C12H14Cl8N2Sb2 (P-1): theory against experiment

Volume: experiment: 14.87 Å³/atom (diffraction) | calculated: r2SCAN+rVV10 14.26 Å³/atom